Simulation summary

Q: What does DFT-r2SCAN give for CaNa$_2$Se$_2$ (No. 164)?
A: The electron effective mass m* is 0.25 m_0.

Task: estimate the DFT-PBEsol result for WSi$_2$ (tungsten disilicide) (No. 63).
Answer: cell volume per atom 13.6 A^3/atom
When WSi2 (I4/mmm) is measured, the volume is 13.48 Å³/atom (diffraction).

Q: What does HISS give for PdPt$_5$ (No. 123)?
A: The DOS near E$_F$ (about ±0.2 eV) is 0.945 states/eV per atom.

Q: What does LDA (VWN) give for CoGeRe (No. 189)?
A: The DOS near E$_F$ (about ±0.2 eV) is 1.077 states/eV per atom and the max. atomic spin moment m$_s$ is 0.000 Bohr magnetons.

Q: What does rVV10 give for BiOF (R-3m) (+1.5% shear strain between [1-100] and [0001])?
A: The strain energy per atom is 0.399 meV per atom and the shear stress is 0.541 GPa.

Q: What does DFT-r2SCAN give for Sr2Sb2O7 (Cmcm)?
A: The enthalpy of formation is -2.28 eV/atom.

Task: estimate the r2SCAN+D3(BJ) result for AlGaPbBr6 (R3) (+1% uniaxial strain along [11-20]).
Answer: cell volume per atom 33.6 A^3/atom

Task: estimate the RS-DDH result for BrClIY (No. 2) (ε = +1% along [010], all other strain components zero).
Answer: theoretical direct gap E$_g$,dir 4.336 eV

Q: What does DFT-HSE06 give for Ni$_7$Pd$_3$ (No. 12)?
A: The magnetic moment per atom is 0.70 μB per atom.

Task: estimate the MACE-MPA-0+D3(BJ) (machine-learned potential) result for Br$_4$Cl$_2$KLiTe (No. 5).
Answer: enthalpy of formation -1.30 eV/atom

Task: estimate the r2SCAN+rVV10 result for C$_{20}$H$_{14}$MnO$_{10}$ (No. 2).
Answer: enthalpy of formation -0.54 eV/atom

Q: What does r2SCAN+rVV10 give for PtS$_3$SeV (No. 6) (in the SnPtS$_3$Se lattice)?
A: The magnetic moment per atom is 0.19 μB per atom.

Task: estimate the DFT-r2SCAN result for Pb$_2$SSn$_4$Te$_5$ (No. 156) (uniaxial strain ∥ [11$\bar{2}$0]: -3%).
Answer: cell volume per atom 32.1 A^3/atom

Task: estimate the PET-OMat-S (machine-learned potential) result for Cu2CoPbSe4 (I-42m).
Answer: elastic tensor component C$_{44}$ 16.37 GPa, ν$_{VRH}$ 0.394, polycrystalline longitudinal sound velocity 3.386 km/s, polycrystalline shear wave velocity 1.414 km/s and θ$_D$ from elastic constants 166.0 K

Q: What does MEAM (force field) give for Ni$_3$Ti$_5$ (No. 123) (remark: without LO-TO splitting)?
A: The highest-frequency Γ mode without LO–TO splitting is 256 cm-1.

Q: What does mTASK give for GaBr2 (Cm)?
A: The harmonic average of the effective mass of holes over crystal directions is 0.739 m_0.